Computed values

PET-OMat-S+D3(BJ) (machine-learned potential) run on rutile tin dioxide (P42/mnm), (100) biaxial strain, ε = -3.6% finished: mean atomic volume = 12.1 Å3/atom; vs observed: unstrained SnO2 (P42/mnm): volume 11.91 Å³/atom (diffraction)